Simulation summary

TaCu2 (Fd-3m), +1.6% biaxial strain in the (110) plane by r²SCAN → electronic density of states near the Fermi level (within about 0.2 eV) 1.755 states/eV per atom, strain energy E<sub>s</sub> 4.868 meV atom⁻¹, mean in-plane normal stress in the tension-positive convention 3.701 GPa
LiNbIrIn (F-43m) by HSE12 → CBM effective mass 0.37 m₀
Lu<sub>6</sub>Bi<sub>2</sub>O (Fm-3m) by AM05 (remark: doubtful: it includes the strain energy of another functional's geometry) → formation energy -0.84 eV atom⁻¹
SrPbLa2CoTe2O12 (R3) by r2SCAN+rVV10 → CBM effective mass 3.78 m₀
EuAgTeF (P4/nmm) by r²SCAN → Voigt–Reuss–Hill shear modulus 23.61 GPa, E<sub>VRH</sub> 61.85 GPa, elastic stiffness coefficient c<sub>11</sub> 95.01 GPa, elastic stiffness coefficient c<sub>12</sub> 33.23 GPa, elastic stiffness coefficient c<sub>13</sub> 42.65 GPa, elastic stiffness coefficient c<sub>33</sub> 65.18 GPa
BeMg<sub>2</sub>Te<sub>3</sub> (Cmc2<sub>1</sub>) by r²SCAN → formation energy -0.83 eV atom⁻¹
montroydite (mercury(II) oxide), uniaxial strain ε = +0.75% along [100] by LDA → computed energy gap 1.03 eV; vs lab value: unstrained HgO (Pnma): band gap 1.9 eV (powder)
WCoY2O6 (#148), (10-11)-layered antiferromagnetic order by GGA-PBEsol (remark: doubtful: the cells may differ in a second way, such as a distortion that only some of them made, so their differences needn't come from the stated change) → cell volume per atom 11.5 Å3/atom
Ge<sub>2</sub>Si<sub>5</sub>C (P3m1), under 3 GPa by PET-MAD-S 1.6 (machine-learned potential) → cell volume per atom 17.6 Å3/atom
Sb4Te2S (R-3m) by LDA → lowest q = 0 optical phonon frequency ν<sub>opt</sub> (minus sign if imaginary) 39.27 cm⁻¹
InAl<sub>4</sub>As<sub>4</sub>Sb (R3m), under biaxial strain of +0.5% in the (0001) plane by SCAN → hole effective mass (harmonic mean over directions) 0.245 m₀
Nb<sub>10</sub>Pb<sub>7</sub> (P-31m) by SCAN+rVV10 → cell volume per atom 20.6 Å3/atom